{"formula": "ScGaO3", "sg": "C2/m", "case": "no spin", "xc": "r2SCAN", "ΔEf [eV per atom]": -3.0}
{"formula": "Fe9(OH)27·5H2O", "sg": "P1", "xc": "r2SCAN+U+rVV10", "rigidity modulus [GPa]": 14, "elastic modulus (E) [GPa]": 37}
{"formula": "Sc6MnNi", "sg": "Amm2", "xc": "r2SCAN", "remark": "the magnetic order is undecided", "magnetic moment [μB/atom]": 0.0}
{"formula": "Li2VMo3N6", "sg": "P63/mcm", "xc": "r2SCAN", "ΔEf [eV per atom]": -0.9}
{"formula": "MoZn5", "sg": "Cmmm", "xc": "r2SCAN+DMFT at 600 K with a fixed double counting, paramagnetic", "paramagnetic DMFT band gap [eV]": 0.0, "DMFT mass renormalization": 1.10, "DMFT electronic specific heat coefficient per formula unit [mJ/(mol K²)]": 5.7, "largest DMFT instantaneous on-site magnetic moment (z component) [μ_B]": 1.64, "largest long-lived local moment along one axis in paramagnetic DMFT [μ_B]": 0.10}
{"formula": "TiTaN3", "sg": "Pcca", "xc": "r2SCAN", "ΔEf [eV per atom]": -1.4}
{"formula": "Mg3Be2(CN2)5", "sg": "C2/m", "xc": "r2SCAN", "volume [A^3/atom]": 12}
{"formula": "MnRu2Al3", "sg": "P-3m1", "case": "(11-20)-oriented surface", "xc": "r2SCAN", "surface energy γ [J/m2]": 2.1}
{"formula": "Al2TiS4", "sg": "Cmcm", "xc": "r2SCAN+rVV10", "volume [A^3/atom]": 18}
{"formula": "WGaSi", "sg": "Cmce", "xc": "r2SCAN", "volume [A^3/atom]": 16}
{"formula": "LiMgCr6GaC3", "sg": "P312", "xc": "r2SCAN", "largest local moment [μ_B]": 2.09, "magnetic polarization J [T]": 0.00, "magnitude of the spin polarization at the Fermi level [%]": 0.00, "energy change from FM to the most stable non-FM ordering [meV per magnetic atom]": -96}
{"formula": "SeO2", "sg": "Cmce", "xc": "r2SCAN+rVV10", "volume [A^3/atom]": 17, "expt.": "SeO2 (P42/mbc): volume 14.58 Å³/atom (139 K, diffraction)"}
{"formula": "Ta2VC2", "sg": "R-3m", "xc": "r2SCAN", "ΔEf [eV per atom]": -0.6}
{"formula": "InSi3N5", "sg": "Pna21", "xc": "r2SCAN", "magnetic moment [μB/atom]": 0.0}
{"formula": "RhVO4", "sg": "Pnc2", "xc": "r2SCAN", "incompressibility [GPa]": 218}
{"formula": "La3Th4Ga3", "sg": "P63mc", "xc": "r2SCAN", "volumetric mass density [g/cc]": 8.50, "formation energy with respect to competing phases [meV/atom]": 62, "cohesive energy Ec [eV per atom]": 4.76, "N(EF) [per eV per atom]": 0.76}